We ran r2SCAN on ZrHfGe [P-62m] and found that its formation energy from the elements is -0.68 eV atom⁻¹.

When NiTi [Pnma] is calculated with OFR2 (remark: doubtful: it includes the strain energy of another functional's geometry), the formation energy from the elements is -0.42 eV atom⁻¹. Measurements on NiTi (phase not stated) find a formation enthalpy of -67.8 kJ/mol.

When Sn incorporated on the Ga sublattice (SnGa) in GaPSe4 [P-42c] (1/4 substitution) is calculated with HSE06+D3(BJ), the calculated width of the largest electronic gap close to EF is 0.842 eV, the calculated electronic gap between occupied and empty levels is 0.486 eV, the total magnetization of the cell is 1 μ_B and the highest spin moment of any atom is 0.153 μ_B.

When La3Ba3AsP2Se3 [Cm] is calculated with HSE06, the mean bond length at the P site for 6-fold coordination is 3.121 angstrom and the mean bond length at the As site for 6-fold coordination is 3.157 angstrom.

We ran PET-OMAD-S (machine-learned potential) on Pt5PdB4 [C2] and found that its transverse sound velocity vt of the polycrystalline aggregate is 2.288 km/s and its Debye temperature derived from elastic moduli is 334.2 K.

When Y4NiRu3Ga [Cm] is calculated with MACE-MPA-0 (machine-learned potential), the transverse sound velocity vt of the polycrystalline aggregate is 2.290 km/s and the Debye temperature derived from elastic moduli is 278.0 K.

We ran LDA on the (001) surface of AgCr2S4 [C2/m] (t_film = 10.5 Å) and found that its magnetic moment is 0.43 μ_B/atom.

When MoCrC [Ima2] is calculated with SevenNet-l3i5 (machine-learned potential), the mean atomic volume is 10.5 A^3/atom.

We ran r2SCAN on the (110) surface of LiZrPtGa [F-43m] (8.9 Å film) and found that its γ_surf is 1.68 J m⁻².

We ran r2SCAN+rVV10 on Fe incorporated on the Rh sublattice (FeRh) in Rh3Ti [P6_3/mmc] (1/18 substitution) and found that its substitution energy E_sub is 0.58 eV.

When the (110) surface of Pt2Nb [Immm] (t_film = 6.8 Å) is calculated with r2SCAN, the γ_surf is 1.90 J m⁻².

We ran M08-HX on C substituting for N (site 4 of 6) in AlB2N3 [Pm] (1 in 36) and found that its calculated electronic gap between occupied and empty levels is 4.373 eV, its total magnetization of the cell is 1 μ_B and its highest spin moment of any atom is 0.361 μ_B.

When the (001) surface of Ni4Pd3Co2 [C2/m] (t_film = 11.0 Å) is calculated with LDA, the WF is 5.05 eV.

When CuAgCo6 [C2/m] is calculated with optB88-vdW, the DOS within ~0.4 eV of EF is 1.212 states/eV per atom, the spin polarisation near the Fermi level is -72.32 % and the highest spin moment of any atom is 1.617 μ_B.

When a neutral Cd vacancy (VCd) in Al6Cd4O12S [I-43m] (46-atom host supercell, chemical potentials taken from the elemental phases) is calculated with r2SCAN+D4, the ΔEf is 6.76 eV.

When melilite-type MnSr2Ge2O7 is calculated with DD-PBE0, the calculated width of the largest electronic gap close to EF is 4.496 eV, the calculated electronic gap between occupied and empty levels is 4.496 eV and the highest spin moment of any atom is 4.275 μ_B. In experiments on MnSr2Ge2O7 (P-421m), the band gap is 3.5 eV (powder, diffuse reflectance) and the ordered moment is 3.99 μB (for Mn, 2.5 K, neutron powder diffraction).